{"compound": "W2PtPd3", "space_group": "Pmm2", "method": "r2SCAN", "lattice constant a [Å]": 2.760, "lattice constant b [Å]": 3.940, "lattice constant c [Å]": 8.226, "density [g/cm³]": 16.37, "mean distance to the nearest neighbour [Å]": 2.719}
{"compound": "germanium(IV) oxide", "space_group": "Pna2_1, no. 33", "method": "r2SCAN", "lowest optical phonon at the zone centre (negative if imaginary) [cm⁻¹]": 87.66}
{"compound": "chromium tetraboride", "space_group": "Immm, no. 71", "system": "uniaxial [100] strain of +1.6%, laterally clamped", "method": "HSE06", "lowest optical phonon at the zone centre (negative if imaginary) [cm⁻¹]": 364.4}
{"compound": "ordered Ba0.5Sr0.5Pb2Te3", "space_group": "C2/m, no. 12", "method": "DD-PBE0", "theoretical band gap [eV]": 1.64}
{"compound": "Nb3Ni2", "space_group": "I4/mmm, no. 139", "method": "MACE-MPA-0 (machine-learned potential)", "shear modulus (Hill average) [GPa]": 65.87, "Young's modulus (Hill average) [GPa]": 175.4, "elastic constant C11 [GPa]": 235.7, "elastic constant C12 [GPa]": 160.6, "elastic constant C13 [GPa]": 119.0, "elastic constant C33 [GPa]": 289.2}
{"compound": "SnGe", "space_group": "Pmna", "system": "+2% uniaxial strain along [010]", "method": "HSE06", "energy relative to the unstrained cell [meV/atom]": 2.917, "uniaxial stress, positive in tension [GPa]": 1.665}
{"compound": "ordered InAs0.8Sb0.2", "space_group": "R3m, no. 160", "system": "-1.5% uniaxial deformation along [11-20]", "method": "r2SCAN", "energy relative to the unstrained cell [meV/atom]": 1.340, "uniaxial stress, positive in tension [GPa]": -1.046}
{"compound": "Sc4B2SbTe", "space_group": "P-6m2", "method": "r2SCAN", "density of states within about 0.2 eV of the Fermi level [states/eV per atom]": 0.739}
{"compound": "MgSc2Hf", "space_group": "P4/mmm", "method": "MACE-MPA-0 (machine-learned potential)", "energy of formation [eV per atom]": -0.04}
{"compound": "Pb3SeO4I2", "space_group": "Amm2, no. 38", "method": "r2SCAN", "mean electronic relative permittivity": 6.321, "long-wavelength refractive index (mean over directions)": 2.514}
{"compound": "Ti2RuSi2", "space_group": "Immm", "method": "PBEsol", "lowest optical phonon at the zone centre (negative if imaginary) [cm⁻¹]": 148.1}
{"compound": "AgSc2Au", "space_group": "Fm-3m", "method": "PET-OMAD-S (machine-learned potential)", "volume [Å³ per atom]": 19.0}
{"compound": "Ga3PAsSb", "space_group": "P3m1, no. 156", "system": "using the In3PAsSb cell parameters", "method": "r2SCAN", "mean distance to the nearest neighbour [Å]": 2.613, "mean distance from the Ga site to its 4 nearest neighbours [Å]": 2.684}
{"compound": "Sr3Ti2ZrO9", "space_group": "P-3m1", "method": "PBEsol", "remark": "doubtful", "hole mass (harmonic mean over directions) [m_e]": 1.175}
{"compound": "TaVB4", "space_group": "P6/mmm, no. 191", "system": "superlattice with 1/1 periodicity", "method": "PBEsol", "remark": "doubtful: two programs disagree under PBEsol", "resistivity at 300 K [μΩ cm]": 10.2}
{"compound": "Pd2Sn3", "space_group": "P-3m1, no. 164", "method": "PBEsol", "lowest optical phonon at the zone centre (negative if imaginary) [cm⁻¹]": 53.78}
{"compound": "Sr2SbBr", "space_group": "R-3m", "method": "PBEsol", "elastic constant C13 [GPa]": 16.84, "elastic constant C33 [GPa]": 28.91, "elastic constant C44 [GPa]": 16.11, "Poisson's ratio (Hill average)": 0.259, "longitudinal speed of sound in a polycrystal [km/s]": 3.151, "transverse speed of sound in a polycrystal [km/s]": 1.798}
{"compound": "CrB-type scandium monosilicide", "space_group": "Cmcm, no. 63", "method": "HSE06", "volume [Å³ per atom]": 18.0}
{"compound": "Sc3As2S", "space_group": "P-3m1", "system": "+3.6% biaxial strain in the (0001) plane, other dimensions held", "method": "PET-OMAD-S (machine-learned potential)", "lowest optical phonon at the zone centre (negative if imaginary) [cm⁻¹]": 107.8}
{"compound": "monoclinic hafnium molybdate", "space_group": "C2/c, no. 15", "system": "biaxial ε∥ = +1%, (001) plane", "method": "B3PW91", "theoretical smallest direct gap [eV]": 4.745}
{"compound": "CaZnAl4", "space_group": "F-43m, no. 216", "method": "LDA", "density of states within about 0.2 eV of the Fermi level [states/eV per atom]": 0.466}
{"compound": "lithium platinate", "space_group": "C2/m, no. 12", "system": "+1.5% uniaxial deformation along [100]", "method": "B3LYP", "theoretical smallest direct gap [eV]": 4.107, "expt.": "unstrained Li2PtO3 (C2/m): band gap 2.3 eV (UV-visible reflectance)"}
{"compound": "Ba3Al2MoO9", "space_group": "P-3m1, no. 164", "system": "P = 4 GPa", "method": "HSE06", "remark": "without LO-TO splitting", "top optical phonon [cm⁻¹]": 786}
{"compound": "Ta2O5", "space_group": "Cmmm", "method": "PBEsol", "lowest optical phonon at the zone centre (negative if imaginary) [cm⁻¹]": 10.23, "mean lattice thermal conductivity at 300 K [W/(m K)]": 13.25, "mean lattice thermal conductivity at 300 K with a single isotope of each element [W/(m K)]": 13.26, "expt.": "Ta2O5 (phase not stated): thermal conductivity 0.2 W/(m K) (thin film coating, photothermal displacement)"}